| crystal | space group | system | theory | remark | result | experiment |
|---|---|---|---|---|---|---|
| orthorhombic FeSe2 | - | (100) plane strained biaxially by +1.2% | PET-MAD-S 1.6 (machine-learned potential) | - | Tr(κL)/3 at room temperature 24.95 W/mK; mean κ_lat of the monoisotopic crystal at room temperature 29.56 W/mK | unstrained FeSe2 (Pnnm): thermal conductivity 7.96 W/(m K) (polycrystal, 99.7% dense, 300 K, less the electrons' part, laser flash) |
| fluorite-type F2Pb | - | - | DFT (PBEsol) | without LO-TO splitting | highest-frequency Γ mode without LO–TO splitting 251 1/cm | highest zone-centre phonon 257 cm⁻¹ (300 K, Raman scattering) |
| tetragonal C2Y | I4/mmm, no. 139 | - | DFT (PBE) | - | atomic volume 13.9 Å^3/atom | volume 13.95 Å³/atom (diffraction) |
| ScGaN2 | R3m | - | DFT (PBEsol) | - | lowest ω_opt(Γ) (< 0 if imaginary) 124.1 1/cm; Tr(κL)/3 at room temperature 52.22 W/mK; κL (⊥ c, 300 K) 60.66 W/mK; c-axis component of the lattice thermal conductivity tensor at room temperature 35.33 W/mK; mean κ_lat of the monoisotopic crystal at room temperature 54.08 W/mK | - |